Calculated properties

Cd8Se3STe4 (Pm); MACE-MPA-0 (machine-learned potential); volume: 32.9 Å³ per atom
In2Co3O8 (C2/m); r2SCAN+rVV10; volume: 10.3 Å³ per atom
Cu4Ag (C2/m); MACE-MPA-0 (machine-learned potential); volume: 13.3 Å³ per atom
GaInNa2S4 (I-4); r²SCAN; volume: 24.7 Å³ per atom
RhSr3N3 (P63/m); r2SCAN+SOC; volume: 19.3 Å³ per atom
PdBaSiGe2 (Fmm2); r²SCAN; volume: 21.0 Å³ per atom
Cu2Pd5Sb (I4/mmm); GGA-PBEsol; volume: 14.4 Å³ per atom
ZnNiCoZr (I-4m2); GGA-PBEsol; volume: 13.4 Å³ per atom
Al2PSb (Pmc21); GGA-PBEsol; volume: 24.5 Å³ per atom
Cs6TeSO8F2 (F-43m); SevenNet-l3i5 (machine-learned potential); volume: 25.8 Å³ per atom
Sn2Pd4Ca3 (C2/m); GGA-PBEsol; volume: 22.1 Å³ per atom
AuCuRb2O4 (Amm2); MACE-MPA-0 (machine-learned potential); volume: 21.8 Å³ per atom
stannite-type SnHgCu2Se4; MACE-MPA-0 (machine-learned potential); volume: 25.5 Å³ per atom; vs observed: volume = 24.25 Å³/atom (diffraction)
Zr4Cu2Au2AlGa3 (Cmm2); r²SCAN; volume: 19.2 Å³ per atom
GaAlIn2P2As2 (P2); r2SCAN0; volume: 23.7 Å³ per atom
O3-type CoNaO2; PET-OMat-S+D3(BJ) (machine-learned potential); volume: 9.3 Å³ per atom